First-principles data

| compound | space group | system | functional | remark | result | lab value |
|---|---|---|---|---|---|---|
| potassium lanthanum sulfide KLaS₂ | R3̄m | at 1.5 GPa | GGA-PBEsol | - | lattice parameter along the a axis 4.205 Å; cell parameter along the c axis 21.33 Å; density 3.694 g cm⁻³; average nearest-neighbor distance ⟨dNN⟩ 2.938 Å; shortest K–neighbor distance in the first coordination shell 3.172 Å; longest center-to-vertex distance in the K coordination polyhedron 3.172 Å | KLaS2 (R-3m) at ambient pressure: a = 4.265, c = 21.929 Å (300 K, diffraction) |
| Al₃NP₂ | P3m1 | -1.6% biaxial strain in the (11-20) plane | r²SCAN | - | lattice parameter along the a axis 3.577 Å; cell parameter along the c axis 8.815 Å; density 2.630 g cm⁻³; average nearest-neighbor distance ⟨dNN⟩ 2.103 Å; shortest N–neighbor distance in the first coordination shell 1.874 Å; longest center-to-vertex distance in the N coordination polyhedron 2.163 Å | - |
| hawleyite (CdS) | - | - | GGA-PBEsol | - | lattice parameter along the a axis 5.835 Å; density 4.832 g cm⁻³; average nearest-neighbor distance ⟨dNN⟩ 2.526 Å; shortest S–neighbor distance in the first coordination shell 2.526 Å; longest center-to-vertex distance in the S coordination polyhedron 2.526 Å | a = 5.82 Å (zincblende, synthetic), density = 4.82 g/cm³ (cubic) |
| TiTaMo2 | P4mm | - | GGA-PBEsol | - | lattice parameter along the a axis 3.141 Å; cell parameter along the c axis 6.465 Å; density 10.95 g cm⁻³; average nearest-neighbor distance ⟨dNN⟩ 2.716 Å | - |
| Si2GeSn | P-4m2 | +2% biaxial strain in the (001) plane | GGA-PBEsol | - | lattice parameter along the a axis 4.156 Å; cell parameter along the c axis 5.691 Å; density 4.181 g cm⁻³; average nearest-neighbor distance ⟨dNN⟩ 2.490 Å; shortest Ge–neighbor distance in the first coordination shell 2.460 Å; longest center-to-vertex distance in the Ge coordination polyhedron 2.460 Å | - |
| zinc blende BN | - | - | GGA-PBEsol | - | lattice parameter along the a axis 3.608 Å; density 3.510 g cm⁻³; average nearest-neighbor distance ⟨dNN⟩ 1.562 Å; minimum distance from B to any other atom 1.562 Å | a = 3.615 Å (zincblende, 298 K), density = 3.45 g/cm³ (zincblende, experimental, not X-ray) |
| tetragonal SrC₂ | I4/mmm | -2% uniaxial strain along [110] | r²SCAN | - | lattice parameter along the a axis 4.071 Å; cell parameter along the c axis 6.822 Å; density 3.280 g cm⁻³; average nearest-neighbor distance ⟨dNN⟩ 1.764 Å; shortest Sr–neighbor distance in the first coordination shell 2.784 Å; longest center-to-vertex distance in the Sr coordination polyhedron 2.980 Å | unstrained SrC2 (tetragonal, I4/mmm): a = 4.11, c = 6.68 Å, density = 3.2 g/cm³ |
| zircon-type VLuO₄ | - | - | GGA-PBEsol | - | lattice parameter along the a axis 7.018 Å; cell parameter along the c axis 6.187 Å; density 6.320 g cm⁻³; average nearest-neighbor distance ⟨dNN⟩ 1.798 Å; Lu–neighbour distance averaged over the 8 closest atoms 2.318 Å | a = 7.026, c = 6.231 Å (zircon), density = 6.266 g/cm³ (zircon-type, single crystal, 296 K, X-ray density, single-crystal X-ray diffraction) |
| rock-salt ScN | Fm-3m | at 6 GPa | GGA-PBEsol | - | lattice parameter along the a axis 4.433 Å; density 4.495 g cm⁻³; average nearest-neighbor distance ⟨dNN⟩ 2.217 Å; shortest Sc–neighbor distance in the first coordination shell 2.217 Å; longest center-to-vertex distance in the Sc coordination polyhedron 2.217 Å; (V − V0)/V0 -2.627 % | ScN (cubic, Fm-3m) at ambient pressure: density = 4.21 g/cm³ (theoretical density); ScN (rock-salt, Fm-3m) at ambient pressure: a = 4.501 Å (relaxed) |
| magnesite (MgCO3) | R-3c | - | GGA-PBEsol | - | lattice parameter along the a axis 4.648 Å; cell parameter along the c axis 14.88 Å; density 3.016 g cm⁻³; average nearest-neighbor distance ⟨dNN⟩ 1.454 Å; shortest C–neighbor distance in the first coordination shell 1.293 Å; longest center-to-vertex distance in the C coordination polyhedron 1.293 Å | a = 4.632, c = 15.01 Å (magnesite), density = 3.05 g/cm³ (magnesite, approximate specific gravity of mineral) |
| cesium oxide CsO | Immm | +1.2% biaxial strain in the (001) plane | r²SCAN | - | lattice parameter along the a axis 4.383 Å; lattice parameter b 6.538 Å; cell parameter along the c axis 7.514 Å; density 4.594 g cm⁻³; average nearest-neighbor distance ⟨dNN⟩ 2.238 Å; shortest O–neighbor distance in the first coordination shell 1.512 Å | CsO (Immm): a = 4.322 Å (experimental cell quoted beside DFT, on the paper's own axes); unstrained CsO (Immm): density = 4.74 g/cm³ (powder, X-ray density) |
| magnesium antimonide Mg₃Sb₂ | P3̄m1 | -1% uniaxial strain along [11-20] | r²SCAN | - | lattice parameter along the a axis 4.575 Å; cell parameter along the c axis 7.251 Å; density 4.029 g cm⁻³; average nearest-neighbor distance ⟨dNN⟩ 2.870 Å; shortest Sb–neighbor distance in the first coordination shell 2.815 Å; longest center-to-vertex distance in the Sb coordination polyhedron 3.149 Å | unstrained Mg3Sb2 (P-3m1): a = 4.55, c = 7.22 Å (powder X-ray diffraction), density = 4.088 g/cm³ (298 K) |
| InBPSb | R3m | -1.5% biaxial strain in the (0001) plane | GGA-PBEsol | - | lattice parameter along the a axis 3.840 Å; cell parameter along the c axis 19.70 Å; density 5.512 g cm⁻³; average nearest-neighbor distance ⟨dNN⟩ 2.175 Å; shortest P–neighbor distance in the first coordination shell 1.948 Å; longest center-to-vertex distance in the P coordination polyhedron 1.948 Å | - |
| ordered Sc₀.₅Al₀.₅N | R3̄m | - | GGA-PBEsol | - | lattice parameter along the a axis 3.033 Å; cell parameter along the c axis 14.70 Å; density 4.252 g cm⁻³; average nearest-neighbor distance ⟨dNN⟩ 2.111 Å | - |
| Heusler Ga₂IrLi | - | - | GGA-PBEsol | - | lattice parameter along the a axis 6.016 Å; density 10.33 g cm⁻³; average nearest-neighbor distance ⟨dNN⟩ 2.605 Å | a = 6.032 Å (295 K, powder X-ray diffraction) |
| HgF2 | Fm-3m | -2.4% uniaxial strain along [111] | r²SCAN | - | lattice parameter along the a axis 5.561 Å; density 9.224 g cm⁻³; average nearest-neighbor distance ⟨dNN⟩ 2.359 Å; shortest F–neighbor distance in the first coordination shell 2.359 Å; longest center-to-vertex distance in the F coordination polyhedron 2.424 Å; mean transverse normal strain 1.164 % | unstrained HgF2 (fluorite type (C1), Fm-3m): a = 5.55 Å |
| rock salt KH | - | - | GGA-PBEsol | - | lattice parameter along the a axis 5.604 Å; density 1.514 g cm⁻³; average nearest-neighbor distance ⟨dNN⟩ 2.802 Å; K–neighbour distance averaged over the 6 closest atoms 2.802 Å | a = 5.7 Å (B1), density = 1470 kg/m³, or 1.47 g/cm³ (298 K) |
| hexagonal WC | P6̄m2 | -1.2% uniaxial strain along [0001] | GGA-PBEsol | - | lattice parameter along the a axis 2.905 Å; cell parameter along the c axis 2.793 Å; density 15.93 g cm⁻³; average nearest-neighbor distance ⟨dNN⟩ 2.183 Å; shortest C–neighbor distance in the first coordination shell 2.183 Å; longest center-to-vertex distance in the C coordination polyhedron 2.183 Å | unstrained WC (P-6m2): density = 15.6 g/cm³ (298 K); unstrained WC (δ-WC, hexagonal, P-6m2): a = 2.906, c = 2.839 Å (298 K) |
| BaCO₃ | R3m | +4.5% uniaxial strain along [0001] | r²SCAN | - | lattice parameter along the a axis 5.317 Å; density 4.286 g cm⁻³; average nearest-neighbor distance ⟨dNN⟩ 1.584 Å; shortest O–neighbor distance in the first coordination shell 1.294 Å; longest center-to-vertex distance in the O coordination polyhedron 1.294 Å | unstrained BaCO3 (Pnma): density = 4.308 g/cm³ |
| Li₂CN₂ | I4/mmm | at 3 GPa | GGA-PBEsol | - | lattice parameter along the a axis 3.557 Å; cell parameter along the c axis 8.683 Å; density 1.629 g cm⁻³; average nearest-neighbor distance ⟨dNN⟩ 1.543 Å; shortest N–neighbor distance in the first coordination shell 1.231 Å; longest center-to-vertex distance in the N coordination polyhedron 1.231 Å | Li2CN2 (I4/mmm) at ambient pressure: a = 3.687, c = 8.668 Å (diffraction); Li2CN2 (tetragonal, I4/mmm) at ambient pressure: density = 1.51 g/cm³ |
| half-Heusler ZnLiP | - | at 3 GPa | GGA-PBEsol | - | lattice parameter along the a axis 5.601 Å; density 3.906 g cm⁻³; average nearest-neighbor distance ⟨dNN⟩ 2.425 Å; shortest Zn–neighbor distance in the first coordination shell 2.425 Å; longest center-to-vertex distance in the Zn coordination polyhedron 2.425 Å; (V − V0)/V0 -3.825 % | ZnLiP (antifluorite type, F-43m) at ambient pressure: a = 5.78 Å |
| MAX-phase AlTi₂N | - | - | GGA-PBEsol | - | lattice parameter along the a axis 2.965 Å; cell parameter along the c axis 13.53 Å; density 4.410 g cm⁻³; average nearest-neighbor distance ⟨dNN⟩ 2.250 Å; shortest N–neighbor distance in the first coordination shell 2.062 Å; longest center-to-vertex distance in the N coordination polyhedron 2.062 Å | a = 2.98, c = 13.61 Å (MAX phase), density = 4.3 g/cm³ (H phase, from X-ray lattice parameters) |
| intermetallic BaAl₄ | Fmmm | - | GGA-PBEsol | doubtful: the k-mesh, or the interpolation on it, may be too coarse | lattice parameter along the a axis 6.361 Å; lattice parameter b 6.400 Å | - |
| B2 RuTi | - | at 3 GPa | GGA-PBEsol | - | lattice parameter along the a axis 3.034 Å; density 8.860 g cm⁻³; average nearest-neighbor distance ⟨dNN⟩ 2.627 Å; shortest Ti–neighbor distance in the first coordination shell 2.627 Å; longest center-to-vertex distance in the Ti coordination polyhedron 2.627 Å; (V − V0)/V0 -1.242 % | RuTi (Pm-3m) at ambient pressure: a = 3.06 Å |
| NaHF₂ | R3̄m | - | r²SCAN | doubtful | lattice parameter along the a axis 3.397 Å | a = 3.474, c = 13.75 Å (diffraction) |
| TiSi₂C₃ | P3m1 | - | GGA-PBEsol | - | lattice parameter along the a axis 3.143 Å; cell parameter along the c axis 7.862 Å; density 3.457 g cm⁻³; average nearest-neighbor distance ⟨dNN⟩ 1.913 Å; shortest Ti–neighbor distance in the first coordination shell 1.983 Å; longest center-to-vertex distance in the Ti coordination polyhedron 2.070 Å | - |
| CdCl2 | R-3m | at 3 GPa | PBE+D3(BJ) | - | lattice parameter along the a axis 3.786 Å; cell parameter along the c axis 16.51 Å; density 4.456 g cm⁻³; average nearest-neighbor distance ⟨dNN⟩ 2.622 Å; shortest Cl–neighbor distance in the first coordination shell 2.622 Å; longest center-to-vertex distance in the Cl coordination polyhedron 2.622 Å | CdCl2 (CdCl2 type, R-3m) at ambient pressure: a = 3.854 Å; CdCl2 (R-3m) at ambient pressure: density = 4.08 g/cm³ |
| intermetallic AlCu | P3m1 | - | GGA-PBEsol | - | lattice parameter along the a axis 2.745 Å; cell parameter along the c axis 8.268 Å; density 5.574 g cm⁻³; average nearest-neighbor distance ⟨dNN⟩ 2.531 Å | AlCu (body-centered orthorhombic): density = 5.13 g/cm³ |
| PbFCl-type LaSF | - | +1.5% biaxial strain in the (001) plane | GGA-PBEsol | - | lattice parameter along the a axis 4.061 Å; cell parameter along the c axis 6.790 Å; density 5.633 g cm⁻³; average nearest-neighbor distance ⟨dNN⟩ 2.665 Å; shortest F–neighbor distance in the first coordination shell 2.562 Å; longest center-to-vertex distance in the F coordination polyhedron 3.112 Å | unstrained LaSF (PbFCl type, P4/nmm): a = 4.01 Å (X-ray powder diffraction); unstrained LaSF (tetragonal PbFCl type, P4/nmm): density = 5.54 g/cm³ (X-ray density) |
| ordered AlP₀.₅Sb₀.₅ | P3m1 | at 2 GPa | GGA-PBEsol | - | lattice parameter along the a axis 4.054 Å; cell parameter along the c axis 6.713 Å; density 3.592 g cm⁻³; average nearest-neighbor distance ⟨dNN⟩ 2.430 Å; shortest Al–neighbor distance in the first coordination shell 2.359 Å; longest center-to-vertex distance in the Al coordination polyhedron 2.637 Å | - |
| bcc Cr | - | - | GGA-PBEsol | - | lattice parameter along the a axis 2.813 Å; density 7.762 g cm⁻³; average nearest-neighbor distance ⟨dNN⟩ 2.436 Å | a = 2.88 Å, density = 7.19 g/cm³ (bcc, 293 K) |
| indium nitride InN | - | - | GGA-PBEsol | - | lattice parameter along the a axis 3.539 Å; cell parameter along the c axis 5.716 Å; density 6.901 g cm⁻³; average nearest-neighbor distance ⟨dNN⟩ 2.157 Å | a = 3.548 Å (hexagonal), density = 6.81 g/cm³ (298 K) |